- Mo6SnGa (space group P4/mmm): rMS-RPBEl volume per atom 15.9 Å3/atom
- TiMnF₆ (space group Fm3̄m), -1.5% (111) biaxial strain: WC (remark: doubtful) me* 2.51 m0
- KCdCl2Br (space group P4/mmm): DFT-PBEsol volume per atom 29.0 Å3/atom
- Ga₂Ru₂Ca₃Sr (space group Cm), sheared by +2.25% between the [010] and [100] axes: SG4 density of states within about 0.4 eV of the Fermi energy 0.683 states/eV per atom
- GaCo₂Ta (space group P4/mmm): PET-OMat-S (machine-learned potential) lowest optical phonon frequency at Γ (imaginary shown as negative) 108.6 1/cm
- SO₃ (space group P2₁/c), +2% (001) biaxial strain: rev-vdW-DF2 volume per atom 13.5 Å3/atom [experiment: unstrained SO3 (P21/c): volume 13.78 Å³/atom (diffraction)]
- HfCr4Al3 (space group P4/mmm): DFT-HSE06 (remark: doubtful: it relaxed to a cell whose proportions differ from the given one's by over 8%) transverse acoustic velocity vT in polycrystalline form 3.526 km s⁻¹, Debye characteristic temperature from elastic data 460.6 K
- Zn3SSeTe (space group Imm2), +1.5% uniaxial strain along [010]: Stillinger-Weber (force field) ΔE vs. the undeformed cell 1.751 meV per atom, uniaxial stress (tension positive) 1.549 GPa
- Ni₂SiO₄ spinel: MVS largest local spin magnetic moment μ_spin 1.672 Bohr magnetons [experiment: Ni2SiO4 (Pnma): ordered moment 2.08 μB (for Ni, 2 K, neutron powder diffraction)]
- Rh₃Hf₂ (space group I4/mmm): PBEsol+SOC density of states within about 0.2 eV of the Fermi energy 0.592 states/eV per atom
- Cu₈Ag (space group R3̄): PET-OMat-S (machine-learned potential) K0 133 GPa
- Al₂Pd₂La (space group P4/nmm), +1.5% (001) biaxial strain: optB88-vdW ΔE vs. the undeformed cell 1.600 meV per atom, mean in-plane normal stress in the tension-positive convention 1.183 GPa
- RhPdBi (space group P4/nmm): SevenNet-l3i5 (machine-learned potential) (remark: doubtful: the cell is unstable against strain in DFT) Hill shear modulus 22.04 GPa, isotropic Young's modulus in the Voigt–Reuss–Hill (VRH) scheme 62.33 GPa, elastic modulus C11 146.2 GPa, elastic modulus C12 99.11 GPa, elastic modulus C13 105.7 GPa, elastic modulus C33 184.2 GPa
- Pd5Cu4 (space group I4/mmm): DFT-r2SCAN E_form -0.09 eV atom⁻¹
- Fe4IrCoGe2 (space group P-4m2): DFT-PBEsol E_form -0.16 eV atom⁻¹
- AgY₂ (space group P6̄2m), under 1 GPa: DFT-r2SCAN volume per atom 27.1 Å3/atom